{"compound": "2H-WSSe", "space_group": "P6_3mc, hexagonal", "method": "PBE+D3(BJ)", "volume [Å³ per atom]": 18.5}
{"compound": "AlBAs2", "space_group": "Cm", "system": "+1.5% biaxial strain in the (001) plane", "method": "PET-MAD-S 1.6 (machine-learned potential)", "volume [Å³ per atom]": 19.7}
{"compound": "tetragonal Sr2InTaO6", "space_group": "P4/mmm, tetragonal", "method": "GGA-PBEsol", "volume [Å³ per atom]": 13.7, "experiment": "Sr2InTaO6 (C2/m): volume 13.61 Å³/atom (diffraction)"}
{"compound": "rhombohedral Sc6InN7", "space_group": "R-3m, rhombohedral", "system": "-1.5% biaxial strain parallel to (0001)", "method": "MACE-MPA-0 (machine-learned potential)", "volume [Å³ per atom]": 11.5}